Calculated properties

Compound	Symmetry	Case	Method	Remark	Calculated energy band gap [eV]	observed
SiSn	Pmma	-	HSE	-	0.2	-
Sr2TeH2	I4/mmm	-	HSE	-	2.4	-
MgZn6Se7	R3m	-	r2SCANh	-	2.6	-
CdPbS2	R3m	-	HSE	-	1.7	-
Ba2CuN2	I4/mmm	with the lattice vectors of Ca2CuN2	HSE	-	0.0	-
LiTlS	P3m1	-	QSGW	-	2.6	-
NaPS2	R3m	-	LC-ωPBE	-	5.6	-
ZrVNb2N4	P3m1	-	HSE	-	0.0	-
PtSe	P42/mmc	-	HISS	-	1.7	-
RbTcF6	Fm-3m	biaxial ε_∥ = +3%, (110) plane	HSE	doubtful	2.2	-
VGeW	I4mm	-	HSE	-	0.0	-
Cu2InGaS4	I-4	with the lattice vectors of Cu2InGaSe4	r2SCAN0	-	3.2	-
LiYPtSi	F-43m	-	AM05	-	1.0	-
LaZnGe	P4/nmm	-	HISS	-	0.0	-
TiSe2I2	C2/m	on the lattice of ZrSe2I2	DSH	-	2.3	-
AlPO4	I-4	-	HSE06@PBE	-	7.6	AlPO4 (phase not stated): optical gap 8.1 eV
Zr6AlGa2C3	C2/m	-	GGA-PBEsol	-	0.0	-
Fe5In	P-3m1	-	HSE	-	0.0	-
Ga7P3As3Sb	R3m	-	r²SCAN	-	0.2	-
ZnSe	-	biaxial ε_∥ = -1%, (110) plane	revPBE0	-	3.2	unstrained ZnSe (F-43m): band gap 2.69 eV (bulk, UV-Vis absorption)
ScMoV4	F-43m	-	HSE12	-	0.0	-
SnSe2O6	P2_1/c	ε_biax = +2.4% in the (100) plane, all other strains zero	r2SCANh	-	4.5	-
AgTlSe2	C2/m	-	HSE	-	0.0	AgTlSe2 (phase not stated): band gap 0.72 eV
Mg4SSe2Te	P-4m2	uniaxial strain ∥ [110]: +0.8%	r2SCAN0	-	3.8	-
Ba2ZrSnO6	Fm-3m	-	HISS	-	6.9	BaZr0.5Sn0.5O3 (alloy, Pm-3m): band gap 4.2 eV (UV-vis diffuse reflectance at room temperature)
Cd2Mg3ZnS6	P1	-	GGA-PBEsol	-	2.2	-
LaCu3Al2	P6/mmm	-	HSE	-	0.0	-
CdZnSi2SbP3	P1	under 8 GPa	HSE	-	1.4	-
NaCl-type GaTe	-	-	rMS-RPBEl	-	0.0	GaTe (layered, C2/m): band gap 1.8 eV (0 K)
B7N5P2	I-4m2	-	GFN1-xTB (tight binding)	-	2.6	-
Ca3Sn2PbS6	C2/m	-	r²SCAN	doubtful: the gap is so narrow that the bands may be crossed or inverted	0.1	-
Pb4STe3	C2/m	under uniaxial strain of +1.5% in the [010] direction, other dimensions fixed	r2SCAN0	-	1.9	-